Simulation summary

At the DFT-PBE level, manganese dioxide (No. 141) (remark: not the ground state; doubtful) shows a density of states within about 0.2 eV of the Fermi energy of 0.150 states/eV per atom and a degree of spin polarisation around E$_{F}$ of 99.12 %.

At the revPBE+D3(BJ) level, Ga3 In1 Se2 Te2 (No. 156) (-3% biaxial strain in the (0001) plane) (remark: doubtful: the gap is so narrow that the bands may be crossed or inverted) shows a theoretical smallest direct gap of 0.088 eV.

At the DFT-PBEsol level, a sheet of Hf3VS8 shows a density of states within about 0.2 eV of the Fermi energy of 0.339 states/eV per atom, a degree of spin polarisation around E$_{F}$ of 97.08 % and a largest atomic spin magnetic moment of 0.984 Bohr magnetons.

At the PBE+D3(BJ) level, S1 Se1 V1 (No. 156) (+1.6% biaxial strain in the (0001) plane) shows a density of states within about 0.2 eV of the Fermi energy of 0.601 states/eV per atom, a degree of spin polarisation around E$_{F}$ of 2.17 %, a largest atomic spin magnetic moment of 0.606 Bohr magnetons, a strain energy per atom of 3.836 meV/atom and a mean in-plane normal stress in the tension-positive convention of 2.244 GPa.

According to DFT-PBEsol, C2 Ge1 Si3 (No. 8) (-2.4% biaxial strain in the (001) plane, other dimensions held) has a density of states within about 0.4 eV of the Fermi energy of 0.147 states/eV per atom and a mean in-plane normal stress in the tension-positive convention of -9.216 GPa.

At the RPBE level, titanium nitride shows a V/N of 10 A^3/atom. Experiment gives it a volume of 9.49 Å³/atom (diffraction).

At the DFT-PBE level, As1 Fe1 Mn1 (No. 189) (-3% biaxial strain in the (10-10) plane) shows a length of lattice vector c of 3.242 Å, a density ρ of 8.091 g cm⁻³, an average nearest-neighbor distance of 2.388 Å, a min. As–1NN distance of 2.309 Å, a largest As–ligand distance in the first coordination shell of 2.576 Å and a strain perpendicular to the (10$\bar{1}$0) plane of 2.974 %. Experimentally, unstrained As1 Fe1 Mn1 (P-62m) has a = 6.263, c = 3.544 Å (diffraction).

At the PW91+SOC level, ZrTaIrZn (P4mm) shows a theoretical bandgap of 0.0 eV.

According to MS2, CsCl-type thallium iodide (No. 221) has an effective mass of electrons of 0.29 m_0.

According to GFN1-xTB (tight binding), a sheet of W3S5Se (+0.75% uniaxial strain along a shortest lattice vector) has a theoretical smallest direct gap of 2.098 eV.

According to DFT-PBEsol, Hg2 S1 Se1 (No. 26) has a density ρ of 7.807 g cm⁻³ and an average nearest-neighbor distance of 2.580 Å.

According to MACE-MPA-0 (machine-learned potential), lead metastannate (No. 29) has an E$_{f}$ of -1.5 eV atom⁻¹.

At the DFT-r2SCAN level, O1 Te5 Zn6 (No. 157) shows an E$_{f}$ of -0.7 eV atom⁻¹.

At the DFT-PBEsol level, C1 In2 Mn6 N1 (No. 123) (-1% biaxial strain in the (001) plane) shows a strain perpendicular to the (001) plane of 0.589 %.

According to PBE+U, layered Li2MnO3 (C2/m) (remark: doubtful) has a harmonic mean of the directional hole effective masses of 1.987 m_0.

According to DFT-PBEsol, SnWO5 (I4mm) (remark: doubtful) has a harmonic mean of the directional hole effective masses of 1.557 m_0.

According to DFT-PBEsol, Ga1 S6 Ti2 Tl1 (No. 25) has a V/N of 24 A^3/atom.

At the BLYP level, Mo1 Si4 Ti2 Zr1 (No. 47) shows a density of states within about 0.2 eV of the Fermi energy of 0.552 states/eV per atom.

At the DFT-PBE level, Co1 Fe2 Pt1 (No. 65) shows a density of states within about 0.2 eV of the Fermi energy of 0.952 states/eV per atom, an average Fermi velocity of 2.937 10⁵ m/s, a degree of spin polarisation around E$_{F}$ of -63.34 % and a largest atomic spin magnetic moment of 2.723 Bohr magnetons.

According to DFT-r2SCAN, Cd3 Y1 (No. 225) has a cell parameter a of 7.131 Å, a density ρ of 7.807 g cm⁻³, an average nearest-neighbor distance of 3.088 Å, a min. Y–1NN distance of 3.088 Å and a largest Y–ligand distance in the first coordination shell of 3.088 Å. In the lab, it shows a = 7.412 Å (diffraction).

According to rev-vdW-DF2, Re1 S4 Sn1 (No. 10) has a V/N of 20 A^3/atom.

At the DFT-PBE level, Ge1 N4 Si2 (No. 6) (-1.5% biaxial strain in the (010) plane) shows a V/N of 11 A^3/atom.

At the revPBE+D3(BJ) level, MgCdZnO3 (P3m1) (remark: doubtful: it includes the strain energy of another functional's geometry) shows an E$_{f}$ of -1.6 eV atom⁻¹.

At the DFT-r2SCAN level, half-Heusler HfNiSi (at 16 GPa) shows a lowest Γ-point phonon frequency excluding acoustic modes (imaginary reported as negative) of 277.2 cm⁻¹.

At the PET-OMAD-S (machine-learned potential) level, rock-salt lanthanum phosphide (+3% biaxial strain in the (001) plane) shows a V/N of 28 A^3/atom. Experimentally, unstrained LaP (Fm-3m) has a volume of 27.18 Å³/atom (diffraction).

At the DFT-PBEsol level, Ge1 O8 Si1 Sn2 (No. 5) (+3% uniaxial strain along [100]) shows a V/N of 16 A^3/atom.

At the MACE-MPA-0 (machine-learned potential) level, Hf2 Mo1 N4 Zr1 (No. 156) (at 5 GPa) shows a V/N of 12 A^3/atom.

According to DFT-PBE, Mn2 S1 Te1 (No. 11) (-2.4% uniaxial strain along [001]) has a magnetic moment per atom of 0.0 μ_B/atom.

At the DFT-PBE level, CsCl-type CoFe (-1% uniaxial strain along [110]) shows a lowest Γ-point phonon frequency excluding acoustic modes (imaginary reported as negative) of 238.0 cm⁻¹.

According to SevenNet-l3i5 (machine-learned potential), a 2D sheet of Se1 Te1 W1 has a mean 2D Young's modulus of 54.99 N/m.

At the DFT (LDA) level, HfWSe5 (I4mm) shows a theoretical bandgap of 0.0 eV.

According to PET-MAD-S 1.6 (machine-learned potential), Mo1 Si4 Ti3 (No. 47) (remark: without LO-TO splitting) has a highest optical phonon frequency at Γ of 422 cm⁻¹.